| Formula | Symmetry | experimental value | Method | Remark | Result |
|---|---|---|---|---|---|
| CoSi2 (cobalt disilicide) | I4/mcm | CoSi2 (Fm-3m): formation enthalpy -24.6 kcal/mol (298 K) | HSE06 hybrid DFT | doubtful: it includes the strain energy of another functional's geometry | formation energy -0.17 eV/atom |
| IrO2 (iridium(IV) oxide) | P42/mnm | - | WC | - | density of states within about 0.2 eV of the Fermi level 0.489 states/eV per atom |
| CeNi | Cmcm | a = 3.77, b = 10.46, c = 4.37 Å (295 K, on the paper's own axes) | DFT (PBEsol) | - | lattice constant a 3.495 Å; lattice constant b 10.60 Å; lattice constant c 4.134 Å; density 8.624 g/cm³; mean distance to the nearest neighbour 2.706 Å; shortest distance from Ni to another atom 2.621 Å |
| Ca2MgSe3 | Immm | - | M08-SO | - | theoretical smallest direct gap 5.310 eV |